Calculated properties

cubic Ti$_{3}$Sb [Pm$\bar{3}$n, #223] by PBE → cell length a 5.219 Å [observed: a = 5.218 Å (polycrystal, 295 K, powder XRD)]
Li3BN2 [I41/amd], O substituting for N, 1 in 8 by PBEsol → cell length a 6.516 Å, lattice parameter c 10.18 Å, average distance from the dopant site to its nearest neighbor 1.390 Å, ΔV/V (per-atom volumes) -1.723 %
monoclinic Ru$_{2}$GaP [P2$_{1}$, #4] by PBE → cell length a 4.780 Å, cell parameter along the b axis 4.824 Å, lattice parameter c 4.864 Å, density 8.996 g/cm3, mean distance to the closest neighbouring atom 2.357 Å, conventional unit-cell parameter β 94.58 deg
tetragonal WMoC [I$\bar{4}$m2, #119] by PBEsol → cell length a 4.272 Å, lattice parameter c 7.997 Å
Si2GeSn [Pm], In substituting for Sn (next to 1 Ge and 3 Si), under +1.5% of biaxial strain in the (010) plane ({11-20} on the underlying hexagonal axes), 1 in 8 by PBE → cell length a 7.239 Å, cell parameter along the b axis 4.075 Å, lattice parameter c 7.274 Å, mean distance between the dopant and its 4 nearest neighbours 2.600 Å, ΔV/V (per-atom volumes) -0.324 %
rhombohedral ZnS [R3m, #160] by PBEsol → cell length a 3.786 Å, lattice parameter c 37.19 Å [observed: a = 3.82, c = 37.44 Å (12R, hexagonal axes)]
cubic W$_{7}$Mo [Pm$\bar{3}$, #200], Pb$_{\mathrm{Mo}}$, 12.5% Pb by PBEsol → cell length a 5.040 Å, mean distance between the dopant and its 12 nearest neighbours 2.886 Å, ΔV/V (per-atom volumes) 0.511 %
SrHfSb2Te2 [Pmm2], under -0.75% of biaxial strain in the (100) plane (on the ordered crystal's own axes) by PBEsol → cell length a 4.193 Å, cell parameter along the b axis 4.262 Å, lattice parameter c 9.208 Å
tetragonal YCuAsP [P4/nmm, #129] by PBEsol → cell length a 3.780 Å, lattice parameter c 9.637 Å, density 6.231 g/cm3, mean distance to the closest neighbouring atom 2.580 Å, shortest interatomic distance d$_{min}$ 2.397 Å
monoclinic In$_{8}$RuP$_{6}$As$_{3}$ [Cm, #8], middle pair by PBEsol → cell length a 15.41 Å, cell parameter along the b axis 12.45 Å, lattice parameter c 9.898 Å, shortest Ru–Ru distance 5.912 Å
tetragonal Sr$_{2}$ZrRuO$_{6}$ [I4/m, #87] by PBEsol → cell length a 5.628 Å, lattice parameter c 8.070 Å
trigonal Hf$_{4}$S$_{2}$Se$_{3}$Te$_{3}$ [P3m1, #156] by PBE+D3(BJ) → cell length a 3.739 Å, lattice parameter c 24.92 Å
double perovskite LiBa2ReO6 [Fm-3m] by PBEsol → cell length a 8.079 Å, density 7.102 g/cm3, mean distance to the closest neighbouring atom 2.107 Å, shortest interatomic distance d$_{min}$ 1.885 Å [observed: a = 8.118 Å (cubic ordered perovskite)]
perovskite KMgF$_{3}$, Zn$_{\mathrm{Mg}}$, 1 in 8 by r2SCAN → cell length a 3.989 Å, mean distance between the dopant and its 6 nearest neighbours 2.020 Å, ΔV/V (per-atom volumes) 0.645 %
monoclinic In$_{2}$Al$_{3}$As$_{5}$ [Cm, #8], Sn$_{\mathrm{In}}$, 1 in 6 by PBEsol → cell length a 7.112 Å, cell parameter along the b axis 20.91 Å, lattice parameter c 4.115 Å, mean distance between the dopant and its 4 nearest neighbours 2.662 Å, ΔV/V (per-atom volumes) 0.765 %
CdZnSnGeO6 [R3] by PBE → cell length a 5.317 Å, lattice parameter c 15.54 Å